Calculated properties

r2SCAN meta-GGA run on CdSMoO6, sheet finished: ionization potential = 9.14 eV
PBE+U run on Mn7CuPt2O12 (C2) finished: lattice constant a = 10.42 Å, lattice constant b = 9.053 Å, lattice constant c = 5.939 Å, β of the conventional cell = 96.70 °
r2SCAN meta-GGA run on α-Mg3Bi2 (P-3m1) finished: lowest optical phonon at the zone centre (negative if imaginary) = 55.85 cm⁻¹
DFT (PBE) run on monoclinic Ge7 Sn1 (Cm, monoclinic), 2 GPa finished: density of states within about 0.2 eV of the Fermi level = 0.031 states/eV per atom
PET-MAD-S 1.6 (machine-learned potential) run on monoclinic Cd4 Se3 Te1 (Cm, monoclinic) finished: volume = 30.4 Å³ per atom
DFT (PBEsol) run on orthorhombic Nb1 Si6 V2 (C222, orthorhombic), 2 GPa finished: lattice constant a = 4.631 Å, lattice constant b = 7.955 Å, lattice constant c = 6.392 Å, density = 5.123 g/cm³, mean distance to the nearest neighbour = 2.484 Å, shortest distance from V to its first shell of neighbours = 2.483 Å
DFT (PBEsol) run on CdMnSSe (R3m) (remark: not the ground state; doubtful) finished: density of states within about 0.2 eV of the Fermi level = 0.156 states/eV per atom, spin polarisation near the Fermi level = 47.41 %
r2SCAN meta-GGA run on monoclinic S2 Zr1 (P2_1/c, monoclinic) finished: density = 4.155 g/cm³, mean distance to the nearest neighbour = 2.547 Å, lattice constant a = 6.160 Å, lattice constant b = 6.409 Å, lattice constant c = 6.382 Å, β of the conventional cell = 99.72 ° [experiment: S2 Zr1 (hexagonal, P-3m1): density 3.82 g/cm³ (theoretical density)]
DFT (PBE) run on cubic Mg2 Si1 (Fm-3m, cubic) finished: shear modulus (Hill average) = 46.77 GPa, Young's modulus (Hill average) = 109.2 GPa, elastic constant C11 = 119.0 GPa, elastic constant C12 = 22.63 GPa, elastic constant C44 = 45.84 GPa [experiment: shear modulus 47.6 GPa (single crystal, isotropic average of measured single-crystal elastic constants), Young's modulus 110 GPa (resonant ultrasound), C11 121 GPa, C12 22 GPa, C44 46.4 GPa]
HSE06 hybrid DFT run on rhombohedral As1 I1 Mg2 (R3m, rhombohedral) finished: theoretical smallest direct gap = 1.409 eV
DFT (PBE) run on Al1 Sb1, (001) biaxial strain, ε = -2.4% finished: energy relative to the unstrained cell = 9.104 meV/atom, mean in-plane stress, positive in tension = -2.046 GPa
SCAN run on hexagonal Bi1 Fe3 Ga1 Mn3 (P-6m2, hexagonal), -3% [0001] uniaxial strain finished: density of states within about 0.2 eV of the Fermi level = 0.710 states/eV per atom, spin polarisation near the Fermi level = -11.74 %, largest spin moment on one atom = 2.446 μB
r2SCAN+D3(BJ) run on rhombohedral Mo2 N1 (R-3m, rhombohedral) finished: volume = 11.9 Å³ per atom [experiment: Mo2 N1 (I41/amd): volume 11.76 Å³/atom (diffraction)]
HSE06 hybrid DFT run on Cl1 I1 Ni1, sheet finished: net magnetic moment = 0.67 μB per atom
DFT (PBEsol) run on RuW2NbO8 (Cmmm), at 9 GPa finished: volume = 10.7 Å³ per atom
HSE06@PBE run on tetragonal Ba3 Hf2 O9 Zr1 (P4/mmm, tetragonal), uniaxial ε_[001] = +3%, ε_⊥ = 0 finished: theoretical smallest direct gap = 5.366 eV
DFT (PBE) run on orthorhombic Ni1 Pd1 Si2 (Pmc2_1, orthorhombic) finished: formation energy = -0.51 eV per atom
DFT (PBEsol) run on cubic Ge3 N4 (I-43d, cubic) finished: lowest optical phonon at the zone centre (negative if imaginary) = 141.8 cm⁻¹, mean electronic relative permittivity = 5.752
DFT (PBE) run on trigonal C1 Ge6 Mn2 V8 (P-31m, trigonal) finished: net magnetic moment = 0.20 μB per atom
PBE+D3(BJ) run on monoclinic Hf1 Pt1 S4 (P2/m, monoclinic) finished: formation energy = -0.99 eV per atom
HSE06 hybrid DFT run on Sn2S3Te, sheet (remark: doubtful: the cells may differ in a second way, such as a distortion that only some of them made, so their differences needn't come from the stated change) finished: theoretical band gap = 0.23 eV
HSE06@PBE run on SiO2 (P6422), -0.8% biaxial strain in the (0001) plane finished: theoretical smallest direct gap = 7.609 eV [experiment: unstrained SiO2 (P42/mnm): optical gap 8.75 eV (single crystal, 290 K, optical absorption threshold)]
PET-OMAD-S (machine-learned potential) run on monoclinic N5 Nb1 Ti4 (C2/m, monoclinic) finished: volume = 9.5 Å³ per atom
SevenNet-l3i5 (machine-learned potential) run on PbSn2Se3 (P-3m1), -4.5% uniaxial strain along [0001], other dimensions held (remark: without LO-TO splitting) finished: highest zone-center phonon frequency = 157 cm⁻¹